SnGe [R3m]; PBE; volume per atom 31 Å^3/atom
AuInF₄ [Cmmm, No. 65]; r2SCAN+D3(BJ); volume per atom 17 Å^3/atom
Sn₃C₂Ge [I-4m2, No. 119]; PBEsol; volume per atom 19 Å^3/atom
InGaAlP₃ [Cm, No. 8]; PBE; CBM effective mass 0.12 m_0
In₃NAsSb [P3m1, No. 156]; PET-MAD-S 1.6 (machine-learned potential); elastic constant C44 21.79 GPa
CuIn₄AuSn₄ [C2, No. 5]; PBEsol; formation energy per atom -0.1 eV per atom
Pt₂Ni₃Cu₅ [C2/m, No. 12], +1.5% uniaxial strain along [100]; PBE; longest center-to-vertex distance in the Ni coordination polyhedron 2.639 Å; mean transverse normal strain -0.457 %
3R-lithium titanium disulfide; PBE (remark: doubtful); magnetic moment 0.1 μ_B/atom
cubic SZO; PBEsol; Voigt–Reuss–Hill shear modulus 94.64 GPa; Young's modulus (Voigt–Reuss–Hill average) 238.3 GPa; elastic constant C11 343.5 GPa; elastic constant C12 75.26 GPa; elastic constant C44 74.70 GPa [experimental value: SrZrO3 (perovskite, Pnma): Young's modulus = 170 GPa]
SrPbGe₂O₆ [P4/mmm, No. 123]; PBEsol; volume per atom 11 Å^3/atom
CoNiAl₂ [Pmn2₁, No. 31]; PBE (remark: doubtful: it includes the strain energy of another functional's geometry); formation energy per atom -0.5 eV per atom
AgInW₂O₈ (silver indium tungstate) [P2/c, No. 13], -2.4% biaxial strain in the (001) plane; PBE0@PBE; calculated smallest direct gap 4.524 eV [experimental value: AgInW2O8 (P2/c): band gap = 3.12 eV (nanostructure, UV-vis diffuse reflectance)]
VSnSe4 [P-3m1], -1.5% uniaxial strain along [11-20]; LDA; magnetic moment 0.2 μ_B/atom
Y₂O₂Te (yttrium oxytelluride) [I4/mmm, No. 139], +2% biaxial strain in the (001) plane, other dimensions held; HSE06@PBE; calculated smallest direct gap 2.984 eV
ScIn₂AlO₆ [Cm, No. 8], -0.5% uniaxial strain along [100]; PBE; CBM effective mass 0.31 m_0
rock-salt yttrium nitride [Fm-3m, No. 225], -4.5% uniaxial strain along [110]; PBE; total energy per atom referenced to zero strain 30.26 meV/atom; longitudinal stress in uniaxial tension (+) or compression (−) -14.66 GPa